r²SCAN gives tetragonal La₂NiSiSe₆ [P4/mmm] (at 5 GPa) a calculated band gap of 0.00 eV.

GGA-PBEsol predicts that Mo2Ti2Si3Ge [Pm] (+1% biaxial strain in the (001) plane, other dimensions held) has a calculated band gap of 0.00 eV.

SevenNet-l3i5 (machine-learned potential) predicts that Hf3Ti2N5 [Immm] has an E_form of -1.77 eV/atom.

r²SCAN predicts that cubic lead hafnate [Pm-3m] (started as Pmmm) has a calculated band gap of 2.93 eV. In the lab, PbHfO3 (perovskite, Pbam) shows a band gap of 3.4 eV (optical measurement).

SCAN gives monoclinic ZrTi₃O₈ [P2] (+0.8% uniaxial strain along [001]) (remark: doubtful) a CBM effective mass of 4.62 mₑ.

GGA-PBE predicts that CuMnSb [F-43m] (remark: not the ground state) has a near-Fermi-level density of states (DOS, window half-width ≈ 0.2 eV) of 0.486 states/eV per atom, an avg. Fermi velocity v_F of 5.546 10⁵ m/s, a spin polarisation in the vicinity of the Fermi level of -28.22 % and a maximum site-projected spin moment of 3.959 μ_B. In experiments on it, the ordered moment is 3.9 μB (cubic half-Heusler, for Mn).

r2SCAN+rVV10 gives alpha-Ga2O3 [R-3c] a calculated minimum direct energy gap of 3.655 eV. In the lab, it shows a smallest direct gap of 5.3 eV (α (corundum)).

HSE06@PBE predicts that a two-dimensional structure of tin(IV) sulfide has a calculated minimum direct energy gap of 2.616 eV.

rev-vdW-DF2 predicts that a sheet of GeSb2Se2Te2 has an E_vac − E_VBM of 5.05 eV.

GGA-PBE gives orthorhombic TiTa₂NbO₈ [Cmm2] a ρ_calc of 7.458 g cm⁻³, an average nearest-neighbor distance of 1.990 Å, a lattice parameter a of 6.788 Å, a b-axis length of 6.869 Å, a lattice constant c of 6.023 Å and an average nearest-neighbor distance at the 6-coordinate Ta site of 2.035 Å.

LAK predicts that δ-vanadia [C2/c] has a volume per atom of 10.4 A^3/atom. Measurements on V2O5 (Pmmn) find a volume of 12.65 Å³/atom (diffraction).

r2SCAN+rVV10 gives cubic MgPd [Pm-3m] (on the lattice of MgAg) a near-Fermi-level density of states (DOS, window half-width ≈ 0.2 eV) of 0.421 states/eV per atom.

r²SCAN predicts that InTe [P63/mmc] has a lattice parameter a of 4.302 Å, a lattice constant c of 7.645 Å, a ρ_calc of 6.571 g cm⁻³ and an average nearest-neighbor distance of 3.134 Å. In experiments on InTe (I4/mcm), the density is 6.29 g/cm³ (298 K).

GGA-PBEsol gives CsCl-type LiHg [Pm-3m] a bulk modulus of 41 GPa.

GGA-PBEsol predicts that trigonal InScN₂ [P3m1] (at 12 GPa) has a lowest zone-center optical phonon frequency (negative if imaginary) of 167.2 cm⁻¹.

LDA gives MnCdSb2S2 [Pm] a near-Fermi-level density of states (DOS, window half-width ≈ 0.2 eV) of 0.485 states/eV per atom, a spin polarisation in the vicinity of the Fermi level of -48.86 % and a maximum site-projected spin moment of 1.974 μ_B.